Comparing methods with experiment: volume

Ni2GaO2(BO3) (Pbam). Calculations give 9.27 Å³/atom with r2SCAN+U and 9.25 Å³/atom with HSE06. Experiment gives 9.27 Å³/atom (diffraction).

Dy2MoO6 (C2/c). Calculations give 12.71 Å³/atom with HSE06, 12.66 Å³/atom with r2SCAN+U and 12.67 Å³/atom with r2SCAN. Experiment gives 12.88 Å³/atom (diffraction).

Er2FeSi2 (C2/m). Calculations give 18.71 Å³/atom with r2SCAN. Experiment gives 18.53 Å³/atom (diffraction).

coesite (SiO2) (C2/c). Calculations give 11.52 Å³/atom with vdW-DF3-opt1, 11.59 Å³/atom with PBEsol, 11.71 Å³/atom with PBE, 11.46 Å³/atom with r2SCAN and 11.58 Å³/atom with BKS (force field). Measurements give 11.45 Å³/atom (diffraction) and 11.38 Å³/atom (diffraction).

CdS2O3·2H2O (P21/c). Calculations give 11.34 Å³/atom with r2SCAN+rVV10 and 11.45 Å³/atom with r2SCAN+D4. Experiment gives 11.69 Å³/atom (293 K, diffraction).

Cs2NaBiCl6 (Fm-3m). Calculations give 33.1 Å³/atom with HSE06, 33.04 Å³/atom with PBE0, 31.75 Å³/atom with r2SCAN+D4, 33.79 Å³/atom with PBE and 31.53 Å³/atom with PBEsol. Experiment gives 31.87 Å³/atom (298 K, diffraction).

C44H34N2O6 (P-1). Calculations give 9.025 Å³/atom with rVV10. Experiment gives 9.26 Å³/atom (150 K, diffraction).

C12H12N2O16Yb2 (P-1). Calculations give 9.57 Å³/atom with r2SCAN+rVV10. Measurements give 9.95 Å³/atom (298 K, diffraction).

LiSr2(CN2)I3 (Fd-3m). Calculations give 25.01 Å³/atom with r2SCAN. Measurements give 24.54 Å³/atom (293 K, diffraction).

Ce2CoGa9Ge2 (P4/nmm). Calculations give 18.75 Å³/atom with r2SCAN. Measurements give 19.04 Å³/atom (173 K, diffraction).

Cd5(BO3)3Cl (Cm). Calculations give 12.61 Å³/atom with r2SCAN. In the lab it is 12.50 Å³/atom (296 K, diffraction).

C3H9Cl2N5 (P-1). Calculations give 10.33 Å³/atom with r2SCAN+rVV10. Experiment gives 10.61 Å³/atom (293 K, diffraction).